| compound | space group | system | functional | calculated energy gap [eV] | experimental value |
|---|---|---|---|---|---|
| CuAl$_{5}$ (110) surface | Pmmm | 11.2 Å thin film | HSE06 | 0.00 | - |
| Ba$_{3}$La$_{2}$Y$_{2}$O$_{9}$ | R3 | - | HSE06 | 4.62 | - |
| HfTi$_{4}$C$_{2}$N$_{3}$ | C2/m | - | TM | 0.00 | - |
| La$_{2}$NBi (100) surface | P4/nmm | 9.5 Å thin film | BLYP | 0.57 | - |
| Zr2Ti3Ge4 | P21/c | - | LDA | 0.00 | - |
| Ti$_{2}$RuAu (110) surface | P4/mmm | 10.7 Å thin film | PBEsol | 0.00 | - |
| HfS2 | R-3m | - | HSE12 | 2.22 | HfS2 (P-3m1): band gap 2.02 eV (300 K, transmittance and thermoreflectance) |
| TaNbNi (110) surface | Fmmm | 8.4 Å thin film | HSE12s | 0.00 | - |
| Ba8As4SeS | F-43m | - | PBEsol | 0.88 | - |
| K$_{2}$MoO$_{2}$S$_{2}$ (001) surface | C2/c | 8.2 Å thin film | r2SCAN+rVV10 | 2.62 | - |
| CsCdAs | P4/nmm | - | M11-L | 0.66 | - |
| Zn$_{2}$Ga$_{4}$Se$_{5}$S$_{3}$ | Pm | - | r2SCAN+D3(BJ) | 0.00 | - |
| ZnSnSiO$_{5}$ | C2/c | - | HSE06 | 4.52 | - |
| Ba3O | Cmme | - | HSE06 | 0.00 | - |
| CuAs$_{2}$Se | P3m1 | - | rVV10 | 0.00 | - |
| MgSiPAs | I212121 | - | r2SCAN | 1.56 | - |
| Au2Ag8In | C2/m | - | r2SCAN+rVV10+SOC | 0.00 | - |
| LiAgInGaS$_{4}$ | C2 | - | HSE06 | 2.71 | - |
| MgY2GeO6 | R-3 | (11-20) surface, 10.8 Å film | r2SCAN | 4.00 | - |
| rhombohedral Sb | R-3m | - | MN15-L | 0.00 | Sb (amorphous): band gap 0.1 eV |
| GaAl$_{2}$NP$_{2}$ | Imm2 | - | r2SCAN-L | 0.81 | - |
| PdAuIn$_{2}$ | Fm-3m | - | HSE06 | 0.00 | - |
| Pd5Se | C2/m | - | r2SCAN | 0.00 | - |
| Ba3CrN3 | P63/m | (0001) surface, 13.5 Å film | OFR2 | 0.00 | - |
| CuSnS$_{3}$ | P2$_{1}$/m | - | rMS-RPBEl | 0.00 | - |
| HfTiSiGe | P21/m | (010) surface, 5.5 Å film | PBEsol | 0.00 | - |
| NpPd$_{2}$Ge$_{2}$ (100) surface | I4/mmm | 8.2 Å thin film | HSE06 | 0.00 | - |
| Ta2AlC MAX phase | P63/mmc | (10-10) surface, 10.6 Å film | HSE06 | 0.00 | bulk Ta2AlC (211 MAX phase, P63/mmc): band gap 0 eV (a metal, no gap) |
| In$_{4}$GeS$_{3}$ | I4/mmm | - | HSE06 | 0.00 | - |
| CaAg2TeSe4 | Imma | (110) surface, 5.7 Å film | PBEsol | 0.66 | - |
| Ba$_{2}$PtSi (11-20) surface | R3m | 6.5 Å thin film | PBEsol | 0.00 | - |
| HfRhPdSn | F-43m | - | HSE03 | 0.00 | - |